Simulation summary

When Ag3AuSe2 (I4132) is measured, the band gap is 0.9 eV (powder, diffuse reflectance). Calculations on rhombohedral Ag₃AuSe₂ in R32 with TPSSh yield a calculated smallest direct gap of 1.916 eV.
Calculations on tetragonal Y₆ZnGeN₈ in P-42m with r2SCAN+D3(BJ) yield an energy of formation of -1.2 eV/atom.
With HSE12s, we obtain for rhombohedral BaAu₃Si in R3m a calculated band gap of 0.0 eV.
Calculations on hexagonal ZrHf₂B₆ in P6/mmm with WC yield a volume of 10 Å³/atom.